monoclinic Sr2Sb2O2S3 (C2/m, No. 12) | hybrid DFT (HSE06) | calculated band gap 1.64 eV; vs observed: Sr2Sb2O2S3 (P21/c): band gap = 2.44 eV (powder, diffuse reflectance)
orthorhombic CeTeS (Pnma, No. 62) | hybrid DFT (HSE06) | calculated band gap 0.00 eV
triclinic C10H12CuN8O (P-1, No. 2) | hybrid DFT (HSE06) | calculated band gap 3.22 eV
monoclinic ordered Sr0.5Ca0.5Sb2 (Pm, No. 6) | hybrid DFT (HSE06) | calculated band gap 0.00 eV
SrPdSi (P213) | hybrid DFT (HSE06) | calculated band gap 0.00 eV
CsNpPuO6 (C2/m) | hybrid DFT (HSE06) | calculated band gap 2.35 eV
Mg3Ga3Sn (Cmmm) | DFT (r2SCAN) | calculated band gap 0.00 eV
monoclinic GaCr5S8 (Cm, No. 8) | hybrid DFT (HSE06) | calculated band gap 2.05 eV
Cm3SbO7 (Cmcm) | hybrid DFT (HSE06) | calculated band gap 3.53 eV
trigonal Mg3ZrCu8 (P3m1, No. 156) | DFT (r2SCAN) | calculated band gap 0.00 eV
hexagonal SrIrGe (P6_3/mmc, No. 194) | DFT (r2SCAN) | calculated band gap 0.00 eV
tetragonal Rb2FeIF6 (I4/mmm, No. 139) | hybrid DFT (HSE06) | calculated band gap 3.23 eV
orthorhombic Co6OF11 (Amm2, No. 38) | hybrid DFT (HSE06) | calculated band gap 2.16 eV
CsCo2P6O18 (C2/m) | hybrid DFT (HSE06) | calculated band gap 0.00 eV
monoclinic La5NbN6 (C2/m, No. 12) | hybrid DFT (HSE06) | calculated band gap 0.00 eV
monoclinic SrAgZnF6 (C2/c, No. 15) | hybrid DFT (HSE06) | calculated band gap 2.92 eV
cubic Ba8SrB6N12 (Pm-3m, No. 221) | DFT (r2SCAN) | calculated band gap 2.61 eV
Li2Mn(SO4)2·2H2O (P21/c) | hybrid DFT (HSE06) | calculated band gap 6.16 eV
monoclinic Ta2Co3Ni2 (C2/m, No. 12) | DFT (r2SCAN) | calculated band gap 0.00 eV
tetragonal YCoRh2C (P4/mmm, No. 123) | hybrid DFT (HSE06) | calculated band gap 0.00 eV
rhombohedral Rb4La3CeO8 (R-3m, No. 166) | hybrid DFT (HSE06) | calculated band gap 2.47 eV
hexagonal ThRhAl (P-62m, No. 189) | DFT (r2SCAN) | calculated band gap 0.00 eV
C21H23NO5S (P1) | r2SCAN+rVV10 | calculated band gap 3.16 eV
YCuO3 (P63cm) | hybrid DFT (HSE06) | calculated band gap 0.00 eV
SrCrThN4 (P21/m) | hybrid DFT (HSE06) | calculated band gap 2.71 eV
C5H15B10IO2 (P-1) | hybrid DFT (HSE06) | calculated band gap 4.96 eV
hexagonal La3NiPt2Sn3 (P-62m, No. 189) | DFT (r2SCAN) | calculated band gap 0.00 eV
monoclinic C14H19BO4 (P2_1, No. 4) | hybrid DFT (HSE06) | calculated band gap 4.96 eV
monoclinic RbKGeSeS2 (C2/m, No. 12) | hybrid DFT (HSE06) | calculated band gap 2.86 eV
rhombohedral PdN2O2 (R-3m, No. 166) | hybrid DFT (HSE06) | calculated band gap 3.01 eV
orthorhombic K3TaSe2S2 (Fmm2, No. 42) | r2SCAN+rVV10 | calculated band gap 2.57 eV
La2MgPd4As3 (P-4m2) | DFT (r2SCAN) | calculated band gap 0.00 eV